First-principles data

Compound, Symmetry, System, experimental value, Method, Remark, Result
ordered CsBa₀.₅Sr₀.₅SiTe₃, "C2, #5", -, -, r2SCAN, -, bulk elastic modulus 17 GPa
Na5Bi4S9, I4/mmm, (001) surface, -, r²SCAN+rVV10, -, surface formation energy 0.36 J/m²
LaTaO₄, "P2/c, #13", -, -, "r²SCAN, of the electrons alone, at long wavelengths", -, linear birefringence 0.117; refractive index n 2.084
K₂CaSnO₄(311̄) surface, "C2/m, #12", -, -, r2SCAN, -, non-dissociative H₂ adsorption energy with the r2SCAN functional -0.09 eV
BeSi₃As₂, "Cmc2₁, #36", Hᵢ defect, -, "r²SCAN, against HSE06's band edges", -, "donor transition level below the conduction band minimum 0.83 eV; defect acceptor level above the valence band edge 0.46 eV; deepest defect transition level, from the nearer of the VBM and CBM 0.46 eV; ΔE_form(H_i, q = +1) at the VBM 1.55 eV"
LaNiO₃, "P6̄2c, #190", -, LaNiO3 (R-3c): volume = 11.25 Å³/atom (diffraction), r2SCAN, -, average volume per atom 11.5 Å^3/atom
InAs₃O₉, "P2₁/c, #14", -, -, HSEsol, -, computed band gap E_g 4.84 eV
VCoB3, Cmcm, -, -, r2SCAN, -, heat of formation -0.60 eV/atom
Ag₁₆Al₁₆GeSe₂₃S₈, "P2, #3", -, -, r²SCANh, -, computed band gap E_g 1.28 eV
Sc₃Ru₄Bi(211) surface, "Im3̄m, #229", -, -, r²SCAN+rVV10, -, surface formation energy 2.35 J/m²
V15N16, P-6m2, -, -, r2SCAN, -, average volume per atom 8.5 Å^3/atom
Zr2O(AsO4)2, Cmce, -, -, r²SCAN0, -, computed band gap E_g 7.49 eV
CdCl₂, "P4₂/mnm, #136", -, "CdCl2 (R-3m): band gap = 6.4 eV (single crystal, near-normal-incidence reflectance)", evGW0 from r²SCAN, -, evGW0 direct band gap 5.36 eV
BiPtTe, P213, -, -, r2SCAN, -, shear modulus of elasticity 37 GPa; elastic modulus (E) 99 GPa
NiSnO3, R-3, -, -, r²SCAN+U, -, heat of formation -1.62 eV/atom
Cd₅OS₄, "I4̄m2, #119", Cl_{S} defect, -, a hydrogen-like model (on r²SCAN's band mass), a hydrogen-like estimate, "HSE06 ionization energy of the deepest defect level, measured from the nearer band edge 0.02 eV; HSE06 chlorine donor ionization energy 0.02 eV"
CuV₂O₆(101̄) surface, "C2/c, #15", -, -, r2SCAN, -, surface formation energy 0.83 J/m²
Hf₂WSi₂(211) surface, "P4/mbm, #127", -, -, r2SCAN, -, surface formation energy 2.30 J/m²
Ga₄Hf₃O₁₂, "C2/m, #12", -, -, r2SCAN, -, heat of formation -2.85 eV/atom
PtTiO₄, "Cmmm, #65", -, -, r2SCAN, -, bulk elastic modulus 255 GPa
Co3Ga4, Amm2, -, -, r2SCAN, -, maximum magnetic moment on an individual atom 0.74 μ_B; saturation magnetization 0.00 T; abs(P(E_F)) 0.00 %
ordered Sn₀.₂₅Ge₀.₅Si₀.₂₅, "R3m, #160", -, -, r2SCAN, -, D_calc 4.87 g/cm^3; cohesive energy of the solid 3.84 eV/atom; total DOS at the Fermi energy 0.009 per eV per atom
MoO₂Cl₂, "Fmm2, #42", -, -, r²SCAN+rVV10, -, shear modulus of elasticity 15 GPa; elastic modulus (E) 38 GPa
LiTb₄Ni(311) surface, "F4̄3m, #216", without spin polarization, -, r2SCAN, -, surface formation energy 1.05 J/m²